DFT results

DFT-LDA run on tetragonal TiCo₂Sn (P4/mmm) finished: N(E) within ~0.2 eV of EF = 0.944 states/eV per atom, average Fermi velocity = 1.875 10⁵ m/s, near-EF spin polarization = -21.65 %, maximum site-projected spin moment = 0.630 Bohr magnetons; vs lab value: TiCo2Sn (Fm-3m): ordered moment 1.03 μB (for Co, Moment per Co)
HSEsol run on bismuth-IV (Cmce) finished: N(E) within ~0.2 eV of EF = 0.454 states/eV per atom
r2SCAN meta-GGA run on U2BiN2 (I4/mmm) finished: N(E) within ~0.2 eV of EF = 1.003 states/eV per atom, near-EF spin polarization = 78.55 %, maximum site-projected spin moment = 1.388 Bohr magnetons
DFT (PBEsol) run on hexagonal WMo₂Ru₃ (P6̄m2) finished: N(E) within ~0.2 eV of EF = 0.878 states/eV per atom
DFT (PBEsol) run on TbOF (P4/nmm) finished: N(E) within ~0.2 eV of EF = 2.244 states/eV per atom, near-EF spin polarization = -100 %, maximum site-projected spin moment = 5.822 Bohr magnetons
r2SCAN meta-GGA run on Sr2Fe4GeP3 (Amm2), +1.5% shear strain between [100] and [010] finished: N(E) within ~0.2 eV of EF = 0.534 states/eV per atom, energy difference ΔE with respect to the unstrained lattice = 0.941 meV atom⁻¹, shear stress τ = 1.217 GPa
mBEEF run on rhombohedral TiMoRuCo₃ (R3m) finished: N(E) within ~0.2 eV of EF = 1.495 states/eV per atom
r2SCAN meta-GGA run on orthorhombic AgAu₂Pb (Cmc2₁), fixed AgAu₂Sn cell (remark: doubtful) finished: N(E) within ~0.2 eV of EF = 0.363 states/eV per atom